compound & space group & case & theory & remark & result & measured \\
\hline
La3Zn2Si & No. 123 & - & optB88-vdW & doubtful: it includes the strain energy of another functional's geometry & formation energy -0.40 eV/atom & - \\
Heusler MnRu2Sn & - & - & DFT-LDA & not the ground state & volume 14.2 Å³/atom & - \\
InGaN2 & No. 26 & - & HSE06 hybrid DFT & - & theoretical smallest direct gap 1.613 eV & In0.5Ga0.5N (alloy, wurtzite, P63mc): band gap 1.75 eV (film, 295 K, optical absorption) \\
AuCu & No. 141 & - & MS0 & - & volume 14.1 Å³/atom & AuCu (P4/mmm): volume 14.39 Å³/atom (diffraction) \\
B2 PtAl & - & - & PET-OMAD-S (machine-learned potential) & doubtful: this method may have relaxed the cell to another structure than the given one & lowest optical phonon at the zone centre (negative if imaginary) 206.6 cm⁻¹ & - \\
Hf10ZnCd & No. 139 & - & PET-OMat-S (machine-learned potential) & - & formation energy -0.01 eV/atom & - \\
WGe2 & No. 139 & +2% biaxial strain in the (001) plane, other dimensions held & HSE06 hybrid DFT & - & density of states within about 0.2 eV of the Fermi level 0.099 states/eV per atom; energy relative to the unstrained cell 17.50 meV/atom; mean in-plane stress, positive in tension 8.972 GPa & - \\
Nb3IrNi2 & No. 123 & on the lattice of Nb3IrPt2 & r2SCAN meta-GGA & - & mean distance to the nearest neighbour 2.817 Å; mean distance from the Ni site to its 12 nearest neighbours 2.827 Å & - \\
Al3PAsSb & C222 & -1% uniaxial strain along [010] & DFT (PBEsol) & - & volume 23.9 Å³/atom & - \\
Sb4Se4BrCl3 & Cm & - & HSE06+D3(BJ) & - & theoretical band gap 1.41 eV & - \\
WP & I41md & - & PET-OMat-S (machine-learned potential) & without LO-TO splitting & highest zone-center phonon frequency 431 cm-1 & - \\
Al5As3Sb2 & No. 44 & +1% biaxial strain in the (001) plane & r2SCAN meta-GGA & - & volume 25.6 Å³/atom & - \\
Hf2CrN3 & No. 71 & +0.75% biaxial strain in the (001) plane & DFT (PBEsol) & - & density of states within about 0.2 eV of the Fermi level 0.298 states/eV per atom; spin polarisation near the Fermi level -25.87 %; largest spin moment on one atom 2.163 μB; energy relative to the unstrained cell 1.815 meV/atom; mean in-plane stress, positive in tension 3.604 GPa & - \\
KNaTe & No. 189 & - & HSE06 hybrid DFT & - & formation energy -1.11 eV/atom & - \\
Fe3Pd2 & No. 139 & - & r2SCAN meta-GGA & - & volume 13.3 Å³/atom & - \\
CaZn2GaSi & No. 119 & - & DFT (PBEsol) & - & bulk modulus 70 GPa & - \\
Zr2Cu4SiGe3 & No. 38 & - & r2SCAN meta-GGA & - & volume 15.1 Å³/atom & - \\
Sr3ZnN2O & P4/mmm & - & r2SCAN meta-GGA & - & hole mass (harmonic mean over directions) 0.692 m_e & - \\
PtGe & No. 198 & - & DFT (PBEsol) & - & formation energy -0.33 eV/atom & PtGe (Pnma): formation enthalpy -91 kJ/mol, or -0.47 eV per atom (by direct synthesis calorimetry) \\
LiRbHgTe & No. 216 & - & SevenNet-0+D3(BJ) (machine-learned potential) & - & lowest optical phonon at the zone centre (negative if imaginary) -53.15 cm⁻¹ & - \\
TiFeNiAl & No. 216 & +3% biaxial strain in the (001) plane & WC & - & density of states within about 0.2 eV of the Fermi level 0.750 states/eV per atom; mean Fermi velocity 2.664 10⁵ m/s; spin polarisation near the Fermi level 4.12 %; largest spin moment on one atom 0.414 μB & - \\
MgMnPt2 & No. 47 & +1.5% uniaxial strain along [110] & PET-OMat-S (machine-learned potential) & - & highest zone-centre vibration of the computed cell 294.7 cm⁻¹; energy relative to the unstrained cell 1.573 meV/atom; uniaxial stress, positive in tension 2.128 GPa & - \\
CoAgCu3 & No. 160 & - & DFT (PBEsol) & - & volume 12.4 Å³/atom & - \\
Sr2Ge & No. 225 & -1.5% uniaxial strain along [111] & HSE06 hybrid DFT & - & theoretical smallest direct gap 0.732 eV & - \\